Pd2Cu7Al3 [Imm2, no. 44] was studied in PET-OMat-S (machine-learned potential), where its volume equals 13.0 Å³/atom.
Silver at the silicon position in C54-titanium disilicide (1 out of 24) was studied in BEEF-vdW, where its density of states within about 0.4 eV of the Fermi level equals 0.448 states/eV per atom.
a (010)-oriented In5As2Sb3 surface [Cm, no. 8] (9.0 Å thick layer) was studied in DFT-r2SCAN, where its theoretical smallest direct gap equals 1.105 eV. Measurements on bulk InAs0.4Sb0.6 (alloy, F-43m) find an optical gap of 0.1 eV (298 K, approximate composition of gap minimum; may be raised by Moss-Burstein shift, optical absorption).
a (11-20)-oriented InSnSb surface [P3m1, no. 156] (8.6 Å thick layer) was studied in DFT-r2SCAN, where its work function equals 4.26 eV.
Within MS1, a (100)-oriented GeSiCSn surface [Pmm2, no. 25] (16.2 Å thick layer) is found to have a theoretical band gap of 0.00 eV.
A neutral missing tungsten atom in WPt6Ag [P4/mmm, no. 123] (32-atom supercell, elemental reference states) was studied in PET-MAD-S 1.6 (machine-learned potential), where its formation energy equals 1.38 eV.
Al7P3As4 [P1] was studied in DFT-r2SCAN, where its lattice constant a equals 3.953 Å, its lattice constant b equals 6.843 Å and its lattice constant c equals 11.85 Å.
a (001)-oriented V6Mo2Mn surface [C2/m, no. 12] (18.9 Å thick layer) was studied in DFT (LDA), where its density of states within about 0.2 eV of the Fermi level equals 1.048 states/eV per atom.
CsNaCd2Sb2 [P-3m1] was studied in r2SCAN-L (remark: doubtful: it includes the strain energy of another functional's geometry), where its formation energy equals -0.46 eV/atom.
Within DFT-HSE06, a (101)-oriented Cs2SeF4Cl2 surface [I4/m, no. 87] (11.6 Å thick layer) is found to have an ionization potential of 6.73 eV.
Sn substituting for Sb (site 2 of 4) in In3Al2PSb4 [R3m] (1 in 16) was studied in DFT-PBEsol (remark: doubtful: the moment doesn't fit the electron count, so bands are partly filled on this k-mesh), where its net spin moment of the cell equals 0.620 μB and its largest spin moment on one atom equals 0.096 μB.
Within DFT-r2SCAN, tin at the bismuth position in Au7Bi [Fm-3m, no. 225] (1 out of 4) is found to have a density of states within about 0.4 eV of the Fermi level of 0.319 states/eV per atom.
CaAuAl2 [Cmcm] was studied in PET-MAD-S 1.6 (machine-learned potential), where its formation energy equals -0.61 eV/atom.
A neutral Na-on-Pb antisite (site 1 of 2) in KNaPb2Br6 [R3] (30-atom cell) was studied in r2SCAN+rVV10 (remark: doubtful), where its net spin moment of the cell equals 0.302 μB and its largest spin moment on one atom equals 0.029 μB.
WCr4 [I4/m, no. 87] was studied in DFT-r2SCAN (remark: doubtful: the reference from which the result counts may be unsound), where its formation energy equals 0.27 eV/atom.
Within mBEEF, K substituting for V in tetragonal LaVO4 [I41/amd] (1 in 6) is found to have a net spin moment of the cell of 4 μB and a largest spin moment on one atom of 0.733 μB.
zirconium germanate [P4/nbm, no. 125] was studied in SevenNet-l3i5 (machine-learned potential), where its bulk modulus equals 226 GPa. Measurements on ZrGeO4 (I41/a) find a bulk modulus of 238 GPa (high-pressure angle-dispersive powder X-ray diffraction).
Within vdW-DF-cx, a (11-20)-oriented NiCuF6 surface [R-3, no. 148] (12.2 Å thick layer) (remark: doubtful) is found to have a theoretical band gap of 0.00 eV.
The (101) surface of Sc2HfP2 [P4/mbm] (12.7 Å film) was studied in HSE12, where its theoretical band gap equals 0.00 eV.
Within DFT-r2SCAN, Ag8Al [I4/mmm, no. 139] is found to have a formation energy of -0.02 eV/atom.
Phosphorus at the sulfur position (site 2 of 5) in a sheet of ZrSn4S10 (1 out of 20) was studied in optB86b-vdW (remark: doubtful), where its electron affinity equals 6.22 eV.
Ba2CaS3 [Immm, no. 71] was studied in PET-MAD-S 1.6 (machine-learned potential), where its volume equals 29.8 Å³/atom.
a (110)-oriented TaRu3Al2 surface [P4/mmm, no. 123] (4.3 Å thick layer) was studied in HISS+SOC, where its theoretical band gap equals 0.00 eV.
A nanosheet of CrPO5 was studied in DFT-HSE06, where its ionization potential equals 9.01 eV.
Within DFT-r2SCAN, a (100)-cut slab of ZrPd2Cu (~8 Å thick ({110} of the parent tetragonal lattice)) is found to have a density of states within about 0.2 eV of the Fermi level of 0.868 states/eV per atom.
a (100)-oriented Pd7Cu5 surface [C2/m, no. 12] (3.6 Å thick layer) was studied in DFT-HSE06 (remark: doubtful), where its density of states within about 0.2 eV of the Fermi level equals 0.559 states/eV per atom.
Within DFT-r2SCAN, a neutral missing strontium atom in strontium hexafluorogermanate [R-3, no. 148] (32-atom supercell) is found to have a net spin moment of the cell of 2 μB and a largest spin moment on one atom of 0.218 μB.
WMo [Amm2, no. 38] was studied in HSE12, where its density of states within about 0.4 eV of the Fermi level equals 0.361 states/eV per atom.
Within WC, a (110)-oriented Ti2Ru surface [Cmcm, no. 63] (8.9 Å thick layer) is found to have a work function of 3.63 eV.
Within DFT-r2SCAN, the (10-10) surface of La2Zn6Ge3 [P-62m] (19.7 Å film) is found to have a mean distance to the nearest neighbour of 2.640 Å, a distance between the film's outermost nuclei of 18.42 Å and a shortest distance between two atoms of 2.467 Å.
Ir substituting for Ti in geikielite (MgTiO3) [R-3] (1 in 8) was studied in DFT-HSE06, where its theoretical widest gap near the Fermi level equals 1.788 eV, its theoretical gap between filled and empty levels equals 1.689 eV, its net spin moment of the cell equals 1 μB and its largest spin moment on one atom equals 0.721 μB. In experiments on undoped MgTiO3 (geikielite, R-3), the band gap is 3.7 eV.
Mercury at the silver position (site 1 of 3) in Y3Ag4InS8 [C2/m, no. 12] (1 out of 8) was studied in r2SCAN0, where its theoretical gap between filled and empty levels equals 0.000 eV.